rSCAN run on CoCuSnBi in P3m1 finished: average volume per atom = 18.7 Å³/atom
MACE-MPA-0 (machine-learned potential) run on Fe₃CoPd₃Ni₅ in Pmm2 (remark: without LO-TO splitting) finished: top zone-centre optical mode = 244 cm⁻¹
GGA-PBE run on HfZrVTe₆ in P3m1, +3% uniaxial strain parallel to [11̄00] finished: magnetic moment = 0.15 μB per atom
PET-OMat-S+D3(BJ) (machine-learned potential) run on W₃MoS₈ in Pmm2 finished: average volume per atom = 17.6 Å³/atom
GGA-PBE run on Zr2NCl in P-6m2, +1.2% biaxial strain in the (0001) plane finished: density of states N(E) averaged over approximately E_F ± 0.2 eV = 0.405 states/eV per atom, average Fermi velocity = 3.763 10⁵ m/s, total energy per atom referenced to zero strain = 4.502 meV per atom, average in-plane stress (σ_xx + σ_yy)/2 (tensile > 0) = 3.976 GPa
HSE06@PBE run on Sn₂S₃Se in Pmc2₁, -1.2% uniaxial strain parallel to [010] (remark: doubtful: the k-points may have missed a band edge, or a crossing of bands) finished: calculated band gap = 1.46 eV
DFT-LDA run on TiSe₂ (titanium diselenide), isolated sheet (remark: without LO-TO splitting) finished: top zone-centre optical mode = 297 cm⁻¹
DFT-LDA run on SnO (tin monoxide) in Cmc2₁ (remark: doubtful: it relaxed to a cell whose proportions differ from the given one's by over 8%) finished: average volume per atom = 16.2 Å³/atom; vs observed: volume = 19.88 Å³/atom (diffraction)
GGA-PBEsol run on Zr₃CN in R3c, (0001) biaxial strain, ε_∥ = +3%, ε_⊥ = 0 finished: density of states N(E) averaged over approximately E_F ± 0.2 eV = 0.783 states/eV per atom, total energy per atom referenced to zero strain = 35.96 meV per atom, average in-plane stress (σ_xx + σ_yy)/2 (tensile > 0) = 12.55 GPa
HSE06@PBE run on SnGe₂Si₃N₈ in Pm, under biaxial strain of -1.2% in the (001) plane finished: calculated band gap = 3.99 eV
GGA-PBEsol run on ZnB2CSi in Pmn21, at 3 GPa finished: average volume per atom = 11.7 Å³/atom
WC run on Hf₂TiTaO₈ in P2 finished: magnetic moment = 0.07 μB per atom
DFT-LDA run on BaTiO₃ (barium titanate) in Amm2, under biaxial strain of +1.2% in the (001) plane finished: average volume per atom = 12.5 Å³/atom; vs observed: unstrained BaTiO3 (Amm2): volume = 12.85 Å³/atom (diffraction)
GGA-PBE run on rutile tin dioxide, under biaxial strain of -1.2% in the (110) plane finished: calculated direct band gap = 1.252 eV; vs observed: unstrained SnO2 (tetragonal, P42/mnm): band gap = 3.6 eV
GGA-PBE run on ZrSiGe₂ in Amm2 finished: theoretical density = 5.231 g/cm³, mean nearest-neighbour distance = 2.543 angstrom, unit cell dimension a = 4.033 angstrom, length of lattice vector b = 3.639 angstrom, unit cell dimension c = 11.45 angstrom, ⟨d_NN⟩ (Zr site, 4-fold coordination) = 2.739 angstrom
DFT-LDA run on Ti₂Ag in I4/mmm, in the Zr₂Ag lattice (remark: without LO-TO splitting) finished: top zone-centre optical mode = 227 cm⁻¹
revTPSS run on Ta₄WTiC₆ in C2/m, under biaxial strain of -2.4% in the (100) plane finished: density of states N(E) averaged over approximately E_F ± 0.4 eV = 0.317 states/eV per atom
GGA-PBEsol run on ferroelectric LiTaO3 in R3c, +1.6% uniaxial strain along [0001] finished: calculated direct band gap = 3.769 eV; vs observed: unstrained LiTaO3 (R3c): smallest direct gap = 4.9 eV (298 K)
PET-OMat-S (machine-learned potential) run on NiCuIn₃ in P3m1, -1.5% strain along the [11̄00] axis, no transverse cell relaxation finished: total energy per atom referenced to zero strain = 1.517 meV per atom, tension-positive uniaxial stress = -1.754 GPa
PET-MAD-S 1.6 (machine-learned potential) run on Ga4AlSb5 in R3m finished: lowest zone-centre optic mode frequency (negative when imaginary) = 32.78 cm⁻¹
PET-OMat-S (machine-learned potential) run on TiGe₂O₆ in C222, at 5 GPa finished: average volume per atom = 17.1 Å³/atom
HSE06@PBE run on La₈N₄S₃Se₃ in Pm finished: calculated direct band gap = 2.428 eV
PBE0@PBE run on WMoO₆ in Amm2 finished: calculated band gap = 3.71 eV
LAK run on PbLi₂Sn in Fm3̄m (remark: doubtful: it includes the strain energy of another functional's geometry) finished: heat of formation = -0.23 eV per atom